compound & space group & method & formation energy [eV/atom] & measured \\
\hline
Sr2SnPbO6 & #12 & DFT-PBEsol & -2.08 & - \\
FeNiAl2 & P4/mmm & DFT (r2SCAN) & -0.43 & AlFe0.5Ni0.5 (alloy, Pm-3m): formation enthalpy = -89 kJ/mol (high-temperature direct synthesis calorimetry) \\